formula  space group  theory  computed bandgap [eV]  measured
dialuminum tritelluride  Cc, no. 9  TASK  2.5  Al2Te3 (phase not stated): band gap = 2.5 eV
NaSbI4  P2/c, no. 13  HSE06  2.7  -
L12 Ni3Ge  Pm-3m  PBEsol  0.0  -
La4O4Se3  Amm2, no. 38  r2SCAN  1.8  optical gap = 1.9 eV (roughly, at an unstated temperature, by diffuse reflectance)
silver uranium fluoride (AgUF6)  P42/mcm, no. 132  r²SCAN+U  2.4  -
HfZn  Pm-3m  r2SCAN  0.0  -
Cu2Ag3  P4/nmm  r2SCAN  0.0  -
Zn3TeS2  Cc, no. 9  r²SCANh  2.6  -
Ca2La2MgTi3O12  P1, no. 1  r²SCAN+rVV10  2.6  -
TiSn(BO3)2  R-3, no. 148  HSE06  3.4  -
bismuth magnesium oxide (Bi2MgO4)  C2/m, no. 12  HSE06  3.2  -
intermetallic Sc2Cu5Ga3  Cmc21, no. 36  r2SCAN  0.0  -